Calculated properties

When alumotantite (aluminum tantalate) (biaxially strained by +0.8% in the (010) plane) is calculated with HSE06 hybrid DFT, the calculated Eg (direct) is 5.052 eV. We ran r2SCAN meta-GGA on BiFeSrBaO6 [F-43m, no. 216] (remark: not the ground state) and found that its net magnetization is 0.30 μ_B/atom. We ran MACE-MPA-0 (machine-learned potential) on Ga2InBN4 [Cm, no. 8] and found that its atomic volume is 11.0 A^3/atom. We ran r2SCAN+D3(BJ) on lutetium monosulfide (LuS) [F-43m, no. 216] and found that its E_form is -1.80 eV atom⁻¹. When LuS (Fm-3m) is measured, the formation enthalpy is -416.6 kJ/mol (powder, 298 K, Knudsen effusion mass spectrometry with Gibbs-Duhem integration). When PbSiO4 [C2221] is calculated with DFT (PBE), the calculated Eg (direct) is 1.472 eV. We ran r2SCAN meta-GGA on Zr3HfCN3 [Amm2, no. 38] and found that its atomic volume is 12.2 A^3/atom. We ran AM05 on filled skutterudite Os4LaAs12 (remark: doubtful: it includes the strain energy of another functional's geometry) and found that its E_form is -0.38 eV atom⁻¹. When CuCsF2 [R-3m, no. 166] is calculated with PBE+D3(BJ) (remark: doubtful), the hole effective mass (harmonic mean over directions) is 4.389 mₑ. We ran DFT (PBEsol) on AlCuC2O6 [R-3, no. 148] (biaxially strained by +0.75% in the (0001) plane) and found that its calculated Eg (direct) is 1.431 eV. We ran DFT (PBEsol) on CrTiC2 [R-3m, no. 166] (uniaxial strain ε = -1.2% along [0001]) and found that its average Poisson strain is 0.295 %. We ran rSCAN on Al4P3As [I-42m] and found that its E_form is -0.74 eV atom⁻¹. We ran DFT-LDA on Be2PbGe2 [P4/nmm, no. 129] (uniaxial strain ε = +3% along [100]) (remark: doubtful: the k-mesh, or the interpolation on it, may be too coarse) and found that its density of states within about 0.2 eV of the Fermi energy is 0.229 states/eV per atom. We ran PBE+U on InNiSrF7 [C2/c, no. 15] and found that its lattice parameter a is 9.503 Å, its unit cell dimension b is 9.471 Å, its c is 7.656 Å and its ∠(a, c) of the conventional cell is 128.0 °. We ran GW (G0W0@PBE) on K3HI2 [P4/mmm, no. 123] (using the Rb3HI2 cell parameters) and found that its calculated Eg (direct) is 5.630 eV. When AlB3N3As [Pmm2, no. 25] is calculated with MACE-MPA-0 (machine-learned potential) (remark: doubtful: it includes the strain energy of another functional's geometry), the E_form is -0.25 eV atom⁻¹. When CdBaOS [R3m, no. 160] (using the BaSrOS cell parameters) is calculated with SevenNet-l3i5+D3(BJ) (machine-learned potential), the minimum optical phonon frequency ω_min at the Γ point (imaginary modes negative) is -36.37 cm^-1. We ran DFT-LDA on Na2TeO [P31m, no. 157] (remark: doubtful: it includes the strain energy of another functional's geometry) and found that its E_form is -1.01 eV atom⁻¹. We ran GFN1-xTB (tight binding) on ordered Ge0.75Si0.25 [P3m1, no. 156] (uniaxial strain ε = -1% along [0001]) and found that its elastic strain energy is 0.926 meV per atom and its uniaxial normal stress (compression negative) is -1.243 GPa. We ran DFT (PBEsol) on PbCaHf2O6 [P4/mmm] and found that its lattice parameter a is 5.773 Å, its c is 4.081 Å, its density ρ is 8.547 g/cm^3 and its mean NN distance is 2.207 Å. When VKSO6 [P2_12_12_1, no. 19] (strained +1.8% in shear between [100] and [010]) is calculated with DFT-LDA, the electron effective mass is 1.84 mₑ. When boron phosphate (BPO4) [P1, no. 1] (biaxially strained by -1% in the (001) plane) is calculated with DFT (PBEsol), the electron effective mass is 0.82 mₑ. We ran PET-OMat-S+D3(BJ) (machine-learned potential) on BiSbSe3 [C2/m, no. 12] and found that its incompressibility is 38 GPa. When Fe3Mn [P4/mmm, no. 123] (biaxially strained by +3% in the (100) plane) is calculated with MEAM (force field), the elastic strain energy is 13.76 meV per atom and the avg. in-plane stress (+ = tension) is 6.120 GPa. When NbNa3O8 [I-42m, no. 121] (biaxially strained by -1% in the (001) plane) is calculated with HSE06@PBE, the calculated band-gap energy is 5.15 eV. We ran WC on In2Ga3Sb5 [R3m] and found that its calculated band-gap energy is 0.00 eV. Experiment gives Ga0.6In0.4Sb (alloy, F-43m) a band gap of 0.4 eV (polycrystal, 300 K, electrical and optical). We ran PET-OMAD-S (machine-learned potential) on potassium metaantimonate (KSbO3) [Pnma, no. 62] (remark: doubtful) and found that its atomic volume is 12.6 A^3/atom. In the lab, KSbO3 (R-3) shows a volume of 15.11 Å³/atom (diffraction). We ran revPBE on AuYNa2F6 [Fm-3m, no. 225] and found that its atomic volume is 19.8 A^3/atom. We ran PET-MAD-S 1.6 (machine-learned potential) on ordered Mg0.5Zn0.5O [Pmc2_1, no. 26] (uniaxial strain ε = +2% along [100]) and found that its atomic volume is 11.9 A^3/atom. When InPd2Sb [Pmma, no. 51] is calculated with DFT (PBEsol), the calculated band-gap energy is 0.00 eV. We ran DFT (PBEsol) on Mn4ScNaAs4 [C2/m, no. 12] (biaxially strained by -1% in the (010) plane) and found that its net magnetization is 0.71 μ_B/atom. When PtAg4 [Immm] is calculated with DFT (PBEsol), the density of states within about 0.2 eV of the Fermi energy is 0.330 states/eV per atom. We ran RPBE on ordered In0.5Ga0.5P0.5Sb0.5 [Pmm2, no. 25] (remark: doubtful: it includes the strain energy of another functional's geometry) and found that its E_form is -0.16 eV atom⁻¹.